First-principles data

DFT (PBEsol) predicts that CuTa₂ (space group P4/mmm) has a crystallographic density Dx of 13.49 g/cm3, a mean nearest-neighbour (NN) spacing of 2.572 Å, an a-axis lattice constant of 4.157 Å, a length of lattice vector c of 3.031 Å and an avg. NN distance at the Ta site (4 neighbors) of 2.572 Å. r2SCAN+rVV10 gives PdZrGe₂Si₂ (space group C2) an E_form of -0.16 eV atom⁻¹. DFT (PBE) gives θ-Al2O3 (space group C2/m) a reciprocal of the direction-averaged inverse hole effective mass of 4.445 m₀. DFT (PBE) predicts that AlGa₂Sb₃ (space group P3m1) (P3m1 configuration, 17% heteroatomic pairs) has an atomic volume of 30.1 Å^3/atom. SevenNet-0 (machine-learned potential) predicts that GaPd₂La₂As (space group Imm2) has an E_form of -1.05 eV atom⁻¹. DFT-LDA predicts that monoclinic indium(II) selenide (space group C2/m) has an atomic volume of 24.9 Å^3/atom. DFT (PBEsol) predicts that Al₂Cu₂Co (space group Imm2) has a mean density of states in a window of roughly ±0.2 eV centred on EF of 0.441 states/eV per atom. PET-OMAD-S (machine-learned potential) gives V2WP3 (space group P-62c) a C44 of 207.7 GPa, a Poisson's ratio (Voigt–Reuss–Hill average) of 0.230, a polycrystalline P-wave velocity of 6.925 km/s, a polycrystalline transverse sound velocity of 4.101 km/s and a θD from the mean sound velocity of 569.9 K. DFT (PBEsol) gives Ni₂Ge₃ (space group P-3m1) a bulk elastic modulus of 129 GPa. Experimentally, unstrained Ga0.5In0.5P (alloy, F-43m) has a band gap of 1.9 eV (298 K, direct, random alloy (disordered Ga/In)). GW (G0W0 from LDA) gives InGaP2 (space group P3m1) (+1.6% biaxial strain in the (0001) plane) a theoretical direct band gap of 0.857 eV. DFT (PBE) predicts that BaLiAs (space group P-6m2) has an atomic volume of 27.6 Å^3/atom. Measurements on AlGaO3 (alloy, R-3c) find a band gap of 6.45 eV (film, XPS energy-loss onset). HSE06@PBE gives AlGaO₃ (space group R3c) (+1% biaxial strain in (0001), no Poisson relaxation) a theoretical direct band gap of 5.825 eV. DFT (PBE) gives AlGa₄InP₆ (space group R3) a reciprocal of the direction-averaged inverse hole effective mass of 0.275 m₀. DFT (PBEsol) predicts that HfSc₂SrO₆ (space group Imm2) has an atomic volume of 12.5 Å^3/atom. DFT (PBEsol) gives ZrSi5Ge6 (space group P3m1) a crystallographic density Dx of 4.116 g/cm3, a mean nearest-neighbour (NN) spacing of 2.423 Å, an a-axis lattice constant of 3.940 Å, a length of lattice vector c of 20.02 Å and an avg. NN distance at the Zr site (4 neighbors) of 2.632 Å. DFT (PBE) gives Bi₂AlGa (space group R3m) a crystallographic density Dx of 6.390 g/cm3, a mean nearest-neighbour (NN) spacing of 2.789 Å, an a-axis lattice constant of 4.557 Å, a length of lattice vector c of 22.31 Å and an avg. NN distance at the Bi site (4 neighbors) of 2.790 Å.